First-principles data

| Compound | Space group | Case | Method | Remark | Result | observed |
|---|---|---|---|---|---|---|
| CdAl4Sb4Se | R3m, No. 160 | - | PBEsol | - | average volume per atom 28.9 A^3/atom | - |
| Y2CN2O2 | P-3m1, No. 164 | biaxially strained by +3% in the (0001) plane, cell otherwise fixed | HSE06+BSE | - | lowest direct exciton binding energy 0.709 eV; BSE refractive index at 589 nm 2.046 | - |
| Hf2VC | P63/mmc, No. 194 | - | PBEsol | - | average volume per atom 15.5 A^3/atom | - |
| Ti4MoWC4 | Pm | - | r²SCAN | without LO-TO splitting | top zone-centre optical mode 711 cm⁻¹ | - |
| ScYSe3 | P21/m, No. 11 | - | r²SCAN | doubtful | electron effective mass 0.88 m0 | - |
| MoAgNi2 | I-4m2, No. 119 | - | PBEsol | - | ΔE_f 0.32 eV atom⁻¹ | - |
| In2SbP | P-4m2, No. 115 | - | PET-MAD-S 1.6+D3(BJ) (machine-learned potential) | - | average volume per atom 29.6 A^3/atom | - |
| La2Al3Si | Pmm2 | - | HISS | - | calculated band gap 0.00 eV | - |
| 8H-ZnS | - | - | Stillinger-Weber (force field) | - | wavenumber of the lowest-lying optical phonon at the Brillouin zone centre (negative if imaginary) 29.54 cm⁻¹ | - |
| MgRh2NiC | P4/mmm, No. 123 | - | OFR2 | - | ΔE_f -0.26 eV atom⁻¹ | - |
| Ta4NbVN6 | P-6 | - | MACE-MPA-0 (machine-learned potential) | - | elastic tensor component C44 80.42 GPa; ν (Hill average) 0.344; isotropic aggregate V_P 5.449 km/s; transverse elastic wave velocity in the polycrystal 2.661 km/s; θ_D^el 400.8 K | - |
| hexagonal Mn3Ge | P63/mmc | - | HISS | - | magnetization M 3.29 μB per atom | Mn3Ge (D0_22, I4/mmm): saturation moment per atom = 0.23 μB (298 K, composition Mn3.4Ge) |
| SiGeN2O | P1, No. 1 | - | HSE06 | - | wavenumber of the lowest-lying optical phonon at the Brillouin zone centre (negative if imaginary) 152.2 cm⁻¹ | - |
| ZnHgSe2 | Cmmm | - | r2SCANh | - | calculated band gap 1.00 eV | - |
| MgTiIrTl | F-43m | - | B3LYP | - | calculated lowest direct bandgap 1.836 eV | - |
| α-quartz GeO2 | - | [1-100]–[11-20] shear strain: +4.5% | r²SCAN | - | wavenumber of the lowest-lying optical phonon at the Brillouin zone centre (negative if imaginary) 118.1 cm⁻¹; ⟨ε_∞⟩ 2.953; n_∞ (orientational average) 1.718 | unstrained GeO2 (P42/mnm): electronic permittivity = 4.4 (along c); unstrained GeO2 (quartz, P3121): refractive index = 1.735 |
| Rb2AgTeH | P4/mmm, No. 123 | - | r2SCAN+rVV10 | - | density of electronic states g(E) within roughly 0.4 eV on either side of the Fermi level 0.208 states/eV per atom | - |
| HfZrAsP | P-6m2, No. 187 | - | PBEsol | - | bulk resistivity at room temperature 23.0 micro-ohm cm | - |
| MgYAu2Zn2 | P-3m1, No. 164 | - | r²SCAN | without LO-TO splitting | top zone-centre optical mode 239 cm⁻¹ | - |
| Sn2TaNbO7 | Cm, No. 8 | - | r²SCAN | - | minimum first-shell coordination distance d_min of Sn 2.173 Å | - |
| PbB2Se4 | I422 | - | WC | - | calculated band gap 1.73 eV | - |
| In3Ga2P3As2 | Imm2 | -1% biaxial strain in the (001) plane | HSE06 | - | wavenumber of the lowest-lying optical phonon at the Brillouin zone centre (negative if imaginary) 52.62 cm⁻¹ | - |
| Mg2AuAg | P4/mmm, No. 123 | - | r²SCAN | doubtful | unscreened plasma energy in the basal plane 8.348 eV | - |
| SnHfO3 | P21/m | - | r²SCAN | - | transverse elastic wave velocity in the polycrystal 2.710 km/s; θ_D^el 368.6 K | - |
| B19 TiPt | Pmma | +3.38% shear strain between [100] and [010] | PBEsol | without LO-TO splitting | top zone-centre optical mode 259 cm⁻¹ | - |
| Cd2HgZn3S6 | P3m1, No. 156 | biaxially strained by -2% in the (10-10) plane | Stillinger-Weber (force field) | - | average volume per atom 21.7 A^3/atom | - |
| Cs2AgBiBr6 double perovskite | - | - | M11 | - | calculated lowest direct bandgap 7.865 eV | Cs2AgBiBr6 (Fm-3m): smallest direct gap = 2.5 eV (film, optical absorption) |
| K3AgZn2Se4 | Cm, No. 8 | - | BLYP | doubtful | harmonic mean of the directional hole effective masses 5.186 m0 | - |
| CaH4O2BrCl | Imm2, No. 44 | - | PBEsol | - | wavenumber of the lowest-lying optical phonon at the Brillouin zone centre (negative if imaginary) 37.71 cm⁻¹; ⟨ε_∞⟩ 2.440; n_∞ (orientational average) 1.562 | - |
| TlInS | Cmcm, No. 63 | biaxially strained by -2.4% in the (001) plane | r²SCAN | - | maximum first-shell bond length around sulfur 2.578 Å; out-of-plane strain normal to (001) 0.158 % | - |
| ScAl4N5 | I-4m2, No. 119 | - | AK13 | - | electron effective mass 0.60 m0 | - |
| Sc2BiSbSe4Te2 | Cm, No. 8 | - | GW (G₀W₀@r2SCAN) | - | calculated lowest direct bandgap 1.476 eV | - |